First-principles data

Within DFT-r2SCAN, SrScIn (P4/nmm) is found to have a V/N of 32.4 Å3/atom.
Ta2NbPt (P4/mmm) was studied in PET-OMat-S (machine-learned potential), where its V/N equals 17.4 Å3/atom.
Within DFT-PBEsol, Ra2LaSbO6 (R-3) is found to have a V/N of 16.4 Å3/atom.
Within PBE0, MoBr3 (R-3c) (remark: not the ground state) is found to have a V/N of 27.1 Å3/atom. Measurements on MoBr3 (Pmmn) find a volume of 28.70 Å³/atom (298 K, diffraction).
NbTa3 (Immm) (external pressure of 8 GPa) was studied in BLYP, where its V/N equals 18.1 Å3/atom.
Within DFT-r2SCAN, Cs3K3BrCl2I3 (Cm) is found to have a V/N of 44.5 Å3/atom.
Cu2SnS3 (Imm2) was studied in DFT-HSE06, where its V/N equals 20.4 Å3/atom. As measured, Cu2SnS3 (Cc) has a volume of 20.06 Å³/atom (293 K, diffraction).
A15 Cr3Si was studied in optB88-vdW, where its V/N equals 11.4 Å3/atom. Experiment gives it a volume of 11.81 Å³/atom (diffraction).
NiAl (Cmcm) was studied in DFT-PBEsol, where its V/N equals 12.2 Å3/atom. When NiAl (Pm-3m) is measured, the volume is 11.96 Å³/atom (diffraction).
CaMgAu2In2 (P-3m1) was studied in DFT-PBEsol, where its V/N equals 21.7 Å3/atom.
Mg2GeSe4 (Fd-3m) was studied in DFT-HSE06, where its V/N equals 22.8 Å3/atom.
Within DFT-r2SCAN, CrCo2 (P6_3/mmc) is found to have a V/N of 10.4 Å3/atom.
CdSnPAs (I2_12_12_1) ((100)-plane biaxial strain: -2%) was studied in DFT-HSE06, where its V/N equals 26.4 Å3/atom.
Sr2Sc3InO8 (Cm) ((100)-plane biaxial strain: +0.75%) was studied in DFT-PBEsol, where its V/N equals 12.7 Å3/atom.
Within PBE0, Cs2CaCl4 (I4/mmm) is found to have a V/N of 36.4 Å3/atom.
GeTiO4 (Pmmm) was studied in DFT-PBEsol, where its V/N equals 9.9 Å3/atom.
Cu5Ge (R32) ((0001)-plane biaxial strain: +2.4%) was studied in DFT-PBEsol, where its V/N equals 12.2 Å3/atom.
Within DFT-r2SCAN, Ga5P3AsSb (R3m) is found to have a V/N of 22.3 Å3/atom.
Within DFT-r2SCAN, ZnIn2SnO6 (R3) (uniaxially strained by -2.4% along [0001]) is found to have a V/N of 11.9 Å3/atom.
Within DFT-HSE06, Sn7Si (R3m) ((11-20)-plane biaxial strain: +0.75%) is found to have a V/N of 33.5 Å3/atom.
Within DFT-PBEsol, HfAlC2 (P4/mmm) (+2.4% uniaxial strain along [001]) is found to have a V/N of 11.4 Å3/atom.
Cs2RbRhF6 (R-3) was studied in SevenNet-0 (machine-learned potential), where its V/N equals 20.8 Å3/atom.
Within PET-OMAD-S (machine-learned potential), InAlBP3 (Pmn2_1) is found to have a V/N of 18.4 Å3/atom.
TaWMo2Si8 (Pmmm) was studied in DFT-PBEsol, where its V/N equals 13.6 Å3/atom.
ZnSnSb2 (I-42d) (+3.6% biaxial strain in the (001) plane) was studied in DFT-r2SCAN, where its V/N equals 32.7 Å3/atom.
Within DFT-r2SCAN, Na4H2O2BrCl (Pm) is found to have a V/N of 15.9 Å3/atom.
Within DFT (LDA), wolframite-type InTaO4 is found to have a V/N of 11.8 Å3/atom. As measured, InTaO4 (P2/c) has a volume of 11.98 Å³/atom (diffraction).
PtPdCo4 (F-43m) was studied in r2SCAN+rVV10, where its V/N equals 12.3 Å3/atom.
YTiNbIr2 (I-4m2) was studied in DFT-PBEsol, where its V/N equals 19.4 Å3/atom.
Nb2Pd (Fmmm) ((100)-plane biaxial strain: +1%) was studied in DFT-HSE06, where its V/N equals 16.7 Å3/atom.
Within MACE-MPA-0 (machine-learned potential), Ba2MgAu (P3m1) is found to have a V/N of 44.1 Å3/atom.
Within GAM, Sn3InO (Pm-3m) ((001)-plane biaxial strain: -2%) is found to have a V/N of 23.6 Å3/atom.